Calculated properties

We ran HSE06@PBE on a HfOS(001) slab (P213) (8.4 Å thick) and found that its VBM depth below vacuum is 5.78 eV.
We ran r²SCAN on a chalcopyrite GaAgS2(110) slab (8.2 Å thick) and found that its VBM depth below vacuum is 6.20 eV.
We ran HSE06 on a 2D form of ordered Sn0.5Ge0.5S2 and found that its VBM depth below vacuum is 7.09 eV.
When a Si(111) slab (film thickness: 18.8 Å, termination: H) is calculated with LDA, the VBM depth below vacuum is 4.64 eV.
We ran PBE on a sheet of alpha-SnSe (Pnma) (1 layer) and found that its VBM depth below vacuum is 4.56 eV. In experiments on SnSe (orthorhombic (GeS-type, Pnma)), the ionisation energy is 4.92 eV ((100) face, XPS secondary cut-off).
We ran PBE on the (010) surface of In4NPAs2 (Cm) (10.3 Å film) and found that its VBM depth below vacuum is 5.00 eV.
When a 2D form of Sb2STe2 (R3m) (2-layer) is calculated with r2SCAN+rVV10 (remark: doubtful), the VBM depth below vacuum is 4.31 eV.
We ran PBE+D3(BJ) on a 2D form of BiSb3Se3Te3 (Cm) (2-layer) (remark: doubtful) and found that its VBM depth below vacuum is 5.24 eV.